Calculated properties

crystal, space group, case, observed, theory, remark, result
Cl6MgTlY, P312, -, -, HSE06, -, stiffness matrix element C13 11.02 GPa; stiffness matrix element C33 15.92 GPa; stiffness matrix element C44 6.15 GPa; polycrystalline Poisson's ratio ν (Hill average) 0.317; polycrystalline longitudinal sound velocity 2.900 km s⁻¹; S-wave velocity of the polycrystalline material 1.502 km s⁻¹
ZrTi2Te6, P-31m, -, -, r²SCAN+D3(BJ), -, lowest zone-center optical phonon frequency (negative if imaginary) 74.21 1/cm
GaInLuN5Sc2, Imm2, -, -, HSE06, -, density 7.407 g/cc; mean NN distance 2.208 angstrom; a-axis length 3.207 angstrom; b lattice parameter 4.582 angstrom; unit cell dimension c 15.85 angstrom; average distance between Sc and its 6 nearest neighbours 2.265 angstrom
AgAuRb2Se2, P-6m2, -, -, PBEsol, -, volume 28.7 A^3/atom
CoNiSn4, P4/mmm, -, -, r²SCAN, -, room-temperature resistivity 9.5 uOhm cm
ordered NaAl0.5Ga0.5S2, I-42m, -, -, SevenNet-l3i5+D3(BJ) (machine-learned potential), -, bulk modulus B0 39 GPa
Cs3H2I, P-3m1, -, -, PBEsol, -, volume 38.3 A^3/atom
AlCu4Rh, P4/mmm, -, -, BEEF-vdW, -, DOS within ~0.2 eV of EF 0.537 states/eV per atom
CaLiAs, I4/mmm, -, -, r²SCAN, -, lowest zone-center optical phonon frequency (negative if imaginary) 84.25 1/cm
ordered Cd0.2Hg0.6Zn0.2Te, Imm2, at 2 GPa, -, PET-MAD-S 1.6 (machine-learned potential), without LO-TO splitting, highest phonon wavenumber at q = 0 (without LO–TO splitting) 182 1/cm
I6KLaNa2, R3, "+1.5% biaxial strain in the (0001) plane, other dimensions held", -, PBEsol, -, εs 7.2
ordered Mg0.8Zn0.2O, I4/mmm, -, -, SCAN+rVV10, -, average electron effective mass 0.38 m_e
CoMn3Ni2, P4/mmm, -, -, HSE06, -, volume 12.6 A^3/atom
Cd2Zn3Te5, I-4m2, -, "Cd0.4Zn0.6Te (alloy, zinc blende, F-43m): optical gap = 1.7 eV (film, direct; thermally evaporated, annealed at 400 C in Ar, UV-VIS-NIR spectroscopy)", LDA, -, theoretical min. direct gap 0.986 eV
Hg3Mg3Se7Zn, R3, -, -, PET-OMat-S (machine-learned potential), -, bulk modulus B0 45 GPa
La4RuZn, Cmmm, -, -, PBEsol, -, theoretical band gap 0.00 eV
Cr3N, P6_322, -4.5% biaxial strain in the (0001) plane, -, HSE06, -, theoretical band gap 0.00 eV
WZ aluminum arsenide, -, -2.4% uniaxial strain along [0001], "unstrained AlAs (zinc blende, F-43m): highest zone-centre phonon = 363 cm⁻¹ (Raman)", PBEsol, without LO-TO splitting, highest phonon wavenumber at q = 0 (without LO–TO splitting) 366 1/cm
KRb2InCl6, R-3, -, -, r²SCAN+D3(BJ), -, theoretical band gap 4.42 eV
Ga2Al2PAs3, Amm2, -, -, PBEsol, -, volume 22.1 A^3/atom
AlHfZr6, P-6m2, on the lattice of Ti6HfAl, -, MACE-MPA-0 (machine-learned potential), -, lowest zone-center optical phonon frequency (negative if imaginary) 48.15 1/cm
ordered Ga0.4Al0.6As, Cm, -, -, LDA, -, theoretical band gap 1.19 eV
Co2CuNb3, P-3m1, +1% uniaxial strain along [11-20], -, HSE06, -, theoretical band gap 0.00 eV
Mg2Pd2Y, I4/mmm, -, -, HSE06, without LO-TO splitting, highest phonon wavenumber at q = 0 (without LO–TO splitting) 336 1/cm
ordered Mg0.25Hg0.125Zn0.625S, P3m1, -, -, r²SCAN+rVV10, -, theoretical band gap 1.55 eV
ordered Ga0.25Al0.75P0.75Sb0.25, Amm2, -, -, PBEsol, -, theoretical min. direct gap 0.437 eV
La2LiO6Ru, C2/m, -, "La2LiO6Ru (P21/c): ordered moment = 2.2 μB (for Ru, give or take 0.2, by neutron diffraction)", PBEsol+SOC, not the ground state, largest single-site spin moment (m_max) 1.876 Bohr magnetons; maximum on-site orbital magnetic moment (absolute value) 0.024 Bohr magnetons
BaFSe2Y, P4/mmm, "-3% biaxial strain in the (001) plane, other dimensions held", -, r²SCAN, -, mean NN distance 2.650 angstrom; min. Y–1NN distance 2.178 angstrom; longest Y–X distance (X = first-shell neighbor) 2.178 angstrom
As2CsMg4P, P4/mmm, -2% biaxial strain in the (100) plane, -, r²SCAN, -, volume 25.5 A^3/atom
ordered Mg0.25Zn0.5Cd0.25S0.5Se0.5, Pm, -, -, SCAN+rVV10, -, ΔEf -0.98 eV per atom
Cu2Pt2Ti, I4/mmm, -, -, r²SCAN, -, DOS within ~0.2 eV of EF 0.592 states/eV per atom
ordered Al0.4In0.4Ga0.2N, R-3m, -, -, r²SCAN, -, εs 36.9